DFT results

We ran HSE06 on the (100) surface of Au8Ag3 (space group C2/m) (4.4 Å film) (remark: doubtful: it includes the strain energy of another functional's geometry) and found that its surface energy is 1.01 J/m2. When neutral antisite Se on the S sublattice (Se_S) (site 1 of 2) in monoclinic ordered CdS₀.₃₇₅Se₀.₃₇₅Te₀.₂₅ (space group Pm, no. 6) (simulation box of 32 atoms) is calculated with r2SCAN, the calculated widest gap near the Fermi level is 0.891 eV and the calculated gap between filled and empty levels is 0.891 eV. We ran r2SCAN+rVV10 on an Au substitutional on Pt (Au_Pt) in a sheet of PtPdTe₃S (1 out of 4) and found that its substitution energy is 1.38 eV. When hexagonal Cu₅In (101̄0) (space group P6̄2m, no. 189) (film thickness 7.9 Å) is calculated with PBEsol, the surface energy is 1.70 J/m2. When orthorhombic Hf₃Rh₂CuGaAl₂ (010) (space group Amm2, no. 38) (film thickness 12.4 Å) is calculated with PET-OMAD-S (machine-learned potential), the surface energy is 2.08 J/m2. When cubic MoCr₄Ir (space group F4̄3m, no. 216) is calculated with r2SCAN, the density of states within about 0.4 eV of the Fermi level is 0.930 states/eV per atom. When orthorhombic ZrTa₂C (space group Cmmm, no. 65) is calculated with r2SCAN, the formation energy is -0.51 eV/atom. Measurements on Al2SiO5 (Pnma) find a band gap of 9.1 eV (single crystal, XPS valence edge plus core-level electron energy loss onset). We ran optB86b-vdW on orthorhombic Al₂SiO₅ (space group Cmcm, no. 63) and found that its calculated band gap is 5.91 eV.